When Ca2Zn3S5 in R3m is calculated with r2SCAN, the harmonic mean of the directional hole effective masses is 0.682 m_e.

We ran HSE06 on Ag4AlIn3Sc4 in Imm2 and found that its DOS within ~0.4 eV of E_F is 0.531 states/eV per atom, its maximum phonon frequency at Γ (simulation cell) is 280.8 cm⁻¹ and its ScAgIn–ScAgAl mixing energy (P-6m2 endmembers as reference) is 2.731 meV per atom.

We ran PBEsol on Ga3MoZn3 in R-3m and found that its heat of formation is -0.07 eV/atom.

When Nb7V in I4/mmm is calculated with PET-MAD-S 1.6 (machine-learned potential), the elastic constant C44 is 7.15 GPa, the ν_H is 0.443, the longitudinal acoustic velocity (polycrystalline average) is 4.063 km s⁻¹, the polycrystalline transverse sound velocity is 1.299 km s⁻¹ and the θ_D^el is 169.1 K.

When Ag2Pb2S3 in C2/m (on the lattice of Na2Pb2S3) is calculated with PBEsol, the calculated band gap E_g is 0.62 eV.

When CuHLi in P4/mmm (in the LiPdH lattice) is calculated with HSE06, the calculated band gap E_g is 0.00 eV.

We ran B1WC on AuI2In in C2/m and found that its lowest zone-center optical phonon frequency (negative if imaginary) is 25.95 cm⁻¹.

When S8Sc3Y in P1 is calculated with optPBE-vdW, the V/N is 20.8 Å3/atom.

When rock-salt ScN in Fm-3m (+4.5% uniaxial strain along [111]) is calculated with PBEsol, the lowest zone-center optical phonon frequency (negative if imaginary) is 266.2 cm⁻¹.

We ran LDA on Al7Nb in Fm-3m and found that its DOS within ~0.2 eV of E_F is 0.572 states/eV per atom.

We ran vdW-DF3-opt2 on Ca2CsO5Ta in Immm and found that its V/N is 15.0 Å3/atom.

We ran r2SCAN on F4Rb2Ta in Fmmm and found that its ρ_calc is 5.428 g/cm3, its avg. NN distance r_NN is 2.340 Å, its unit-cell parameter a is 5.652 Å, its b is 6.496 Å, its unit cell dimension c is 14.26 Å and its average nearest-neighbor distance at the 6-coordinate Ta site is 2.149 Å.

We ran HSE06 on GeO8Si3 in P1 and found that its V/N is 16.5 Å3/atom.

When Cu2HgSe2SnTe2 in Fmm2 is calculated with r²SCAN+rVV10, the V/N is 27.0 Å3/atom.

When CaNbO6Sb in Cm is calculated with DD-r²SCANH, the calculated band gap E_g is 5.85 eV.

When Cu2MgS4Si in I-42m is calculated with LDA, the bulk modulus B is 89 GPa.

We ran PET-MAD-S 1.6+D3(BJ) (machine-learned potential) on At2Ca2ClF in P-4m2 and found that its V/N is 28.8 Å3/atom.

When FeSi in Pm-3m (6 GPa) is calculated with LDA, the V/N is 9.7 Å3/atom.

We ran r²SCAN0 on Ba3Sc4O9 in R-3 and found that its calculated lowest direct band-gap energy E_dir is 6.418 eV.

When CaIrRh3Y in R3m is calculated with LDA (remark: doubtful: it includes the strain energy of another functional's geometry), the heat of formation is -0.60 eV/atom.

When cubic KO3Ta (+0.5% strain applied along the [110] axis) is calculated with PBEsol, the V/N is 12.7 Å3/atom. Experimentally, unstrained KO3Ta (Pm-3m) has a volume of 12.69 Å³/atom (298 K, diffraction).

When GaRh3 in P6_3/mmc is calculated with r2SCAN, the V/N is 13.8 Å3/atom.

We ran SG4 on AuSnSrZn2 in I4mm and found that its DOS within ~0.2 eV of E_F is 0.367 states/eV per atom.

We ran PBEsol on CdRu2Ti6Zn3 in I4mm and found that its ρ_calc is 7.272 g/cm3, its avg. NN distance r_NN is 2.673 Å, its unit-cell parameter a is 4.350 Å, its unit cell dimension c is 19.25 Å, its average distance from Zn to its 8 nearest neighbors is 2.723 Å and its average distance from Cd to its 8 nearest neighbors is 2.796 Å.